Computed values

DFT (PBE) run on Co4Fe2AlGe (P4/nmm) finished: volume = 11.7 Å^3/atom
DFT (PBEsol) run on diamond cubic Si (Fd-3m) finished: volume = 20.1 Å^3/atom; vs measured: volume 20.02 Å³/atom (298 K, diffraction)
DFT (PBEsol) run on klockmannite CuSe (P63/mmc), +1.6% uniaxial strain along [0001] finished: avg. transverse strain εT = -0.208 %
r2SCAN meta-GGA run on cubic BaZrO3 (Pm-3m), started as R3m (remark: without LO-TO splitting) finished: ω_max(Γ) = 496 cm^-1; vs measured: highest zone-centre phonon 516 cm⁻¹ (cubic perovskite, single crystal, infrared reflectivity with Kramers-Kronig analysis)
HSE06 hybrid DFT run on Mg3ZnSe4 (P3m1), on the lattice of Cd3ZnSe4 finished: theoretical Eg (direct) = 2.803 eV
MACE-MPA-0 (machine-learned potential) run on W3MoO12 (Pmmm) finished: volume = 14.4 Å^3/atom
MACE-MPA-0 (machine-learned potential) run on NaMnP (P4/nmm) finished: c44 = 29.21 GPa, ν (Hill average) = 0.194, longitudinal acoustic velocity (polycrystalline average) = 4.678 km s⁻¹, polycrystalline transverse sound velocity = 2.881 km s⁻¹, θD from elastic constants = 367.5 K
DFT (PBEsol) run on HfMoZrNbO8 (P2) (remark: doubtful) finished: maximum local spin moment = 2.104 Bohr magnetons
DFT (PBEsol) run on CaZrCd4Sb4 (P2/m) finished: minimum first-shell coordination distance d_min of Cd = 2.870 Å, longest Cd bond length in the first coordination shell = 3.147 Å
DFT (PBEsol) run on BaSrZn2O2S2 (Amm2), -2.25% isotropic strain within the (001) plane finished: me* = 0.43 m₀
MACE-MPA-0 (machine-learned potential) run on HfCrTiN3 (P3m1) (remark: not the ground state) finished: K0 = 245 GPa
DFT-LDA run on InAlN2 (P3m1), +1.5% biaxial strain in the (0001) plane finished: unit-cell parameter a = 3.333 Å, cell length c = 5.363 Å, crystallographic density Dx = 5.467 g/cm^3, mean nearest-neighbor separation = 1.951 Å, minimum first-shell coordination distance d_min of N = 1.859 Å, longest N bond length in the first coordination shell = 2.165 Å